Computed values

Pb$_{2}$Sn$_{3}$HgS$_{6}$ in Cm
functional: rVV10
theoretical smallest direct gap: 0.705 eV

AuBr$_{3}$ in P$\bar{1}$, at a pressure of 4.5 GPa
functional: HSE06+D3
theoretical smallest direct gap: 1.580 eV

LiAgS in F$\bar{4}$3m
functional: AM05
theoretical smallest direct gap: 0.539 eV

ordered Cd$_{0.25}$Mg$_{0.75}$Te in Pmm2
functional: v2-sregTM
theoretical smallest direct gap: 2.264 eV
experiment: Cd0.25Mg0.75Te (alloy, F-43m): band gap = 2.8 eV (film)

In3Al2P5 in I-4m2, -2% biaxial strain in the (001) plane
functional: GGA-PBEsol
theoretical smallest direct gap: 1.226 eV
experiment: In3Al2P5 (alloy, P63mc): band gap = 2.23 eV (nanostructure, 300 K, photoluminescence)

YScO2S in P4mm
functional: HSE06
theoretical smallest direct gap: 4.490 eV

KNaPb2Br6 in R3, +2.4% uniaxial strain along [1-100], other dimensions held
functional: HSE06
theoretical smallest direct gap: 3.522 eV

ScAlN2 in P4/nmm
functional: HSE06
theoretical smallest direct gap: 1.292 eV

Ba$_{2}$YSbO$_{6}$ in Fm$\bar{3}$m, same cell size and shape as Ba$_{2}$ScSbO$_{6}$
functional: GGA-PBEsol
theoretical smallest direct gap: 4.763 eV

K₂RbI₃ in P-3m1, No. 164
functional: HSE06
theoretical smallest direct gap: 4.830 eV

Ge3P4 in P-43m, on the lattice of Si3P4
functional: HSE06
theoretical smallest direct gap: 0.568 eV

Ca2SnTe3 in Immm, +2% uniaxial strain along [010]
functional: GGA-PBEsol
theoretical smallest direct gap: 1.223 eV